PBEsol predicts that orthorhombic BaSi6N8O (space group Imm2) (P = 9 GPa) has a mean atomic volume of 11.4 Å3/atom.
LDA gives cubic Au3Cr (space group Pm-3m) a mean density of states in a window of roughly ±0.2 eV centred on E_F of 0.464 states/eV per atom, a ⟨v_F⟩ of 4.896 10⁵ m/s, a spin polarization around the Fermi energy of -0.67 % and a maximum local spin moment of 3.731 μ_B.
PBEsol predicts that HgZn3Se4 (space group P-43m) (remark: without LO-TO splitting) has a highest Γ-point phonon frequency of 211 1/cm.
PBEsol gives hexagonal VTi2C (space group P63/mmc) a formation energy per atom of -0.34 eV atom⁻¹.
rSCAN gives tetragonal ZnRb2GeSe4 (space group I-42m) a formation energy per atom of -0.94 eV atom⁻¹.
PBEsol predicts that orthorhombic Mg5TeSe4 (space group Immm) has an incompressibility of 61 GPa.
PBEsol gives cubic SnZr3 (space group Pm-3m) a mean density of states in a window of roughly ±0.2 eV centred on E_F of 1.259 states/eV per atom, a ⟨v_F⟩ of 3.124 10⁵ m/s, a direction-averaged Drude plasma frequency of 4.509 eV and a bulk resistivity × MFP, directional mean of 9.280 10⁻¹⁶ Ω m².
OFR2 gives rhombohedral Na3RbCs2As2 (space group R-3m) a mean atomic volume of 38.9 Å3/atom.
PBEsol predicts that rhombohedral ZnMg3S4 (space group R3m) has a calculated E_g of 2.59 eV.
SG4 gives monoclinic ZnBeTeS (space group Pm) (remark: doubtful) an ε_s of 9.9.
MACE-MPA-0 (machine-learned potential) gives rhombohedral SnPd5 (space group R32) a shear modulus (VRH average) of 36.96 GPa, an aggregate Young's modulus Y (VRH) of 102.3 GPa, a stiffness matrix element C11 of 204.4 GPa, a stiffness matrix element C12 of 139.0 GPa, a stiffness matrix element C13 of 101.4 GPa and a stiffness matrix element C33 of 237.4 GPa.
PET-MAD-S 1.6 (machine-learned potential) gives monoclinic In2TlKF4 (space group Pm) a highest phonon frequency at q = 0 for the cell used in the calculation of 284.9 1/cm.
PBEsol predicts that Ta2RuCN2 (space group Pm) (remark: without LO-TO splitting) has a highest Γ-point phonon frequency of 716 1/cm.
PBEsol gives monoclinic CdZnSr4As4 (space group Cm) an effective mass of electrons of 0.10 m0.
PBEsol gives monoclinic Pt5Hf (space group P2/m) a mean atomic volume of 15.6 Å3/atom.
rSCAN gives tetragonal Co3Ru3MoTa (space group P4mm) a mean atomic volume of 12.9 Å3/atom.
PBEsol predicts that tetragonal Ba2STe (space group P4/mmm) has a calculated E_g of 1.53 eV.
PBEsol predicts that monoclinic VCa2N3 (space group C2/c) has a min. optical phonon freq. at Γ (imag. as negative) of -255.4 1/cm.
HSE06 predicts that Sr2CdAsSb (space group Cmc21) (+1.5% biaxial strain in the (010) plane) has a calculated direct gap E_g,dir of 0.877 eV, an energy difference ΔE with respect to the unstrained lattice of 3.517 meV per atom and an average in-plane normal stress (+ tensile, − compressive) of 1.167 GPa.
PBEsol predicts that spinel CdIn2O4 (space group Fd-3m) has a calculated E_g of 0.97 eV.
PET-MAD-S 1.6+D3(BJ) (machine-learned potential) gives rhombohedral magnesium bromide (space group R-3m) a κ_l,avg (300 K) of 4.684 W/(m K), a phonon thermal conductivity perpendicular to the c-axis at 300 K of 6.568 W/(m K), a lattice contribution to the c-axis thermal conductivity at 300 K of 0.917 W/(m K) and an average lattice thermal conductivity of the isotopically pure crystal at 300 K of 4.730 W/(m K).
HISS predicts that β-W-type InNb3 (P = 12 GPa) has a calculated E_g of 0.00 eV. Experimentally, InNb3 (Pm-3n) at ambient pressure has a band gap of 0 eV (a metal, no gap).
LDA gives rock-salt lead selenide (-2.4% axial strain in the [111] direction) a mean atomic volume of 27.3 Å3/atom. As measured, unstrained PbSe (Fm-3m) has a volume of 28.45 Å³/atom (120 K, diffraction).
PBEsol predicts that GaAl3PSb3 (space group R3m) has a mean atomic volume of 26.9 Å3/atom.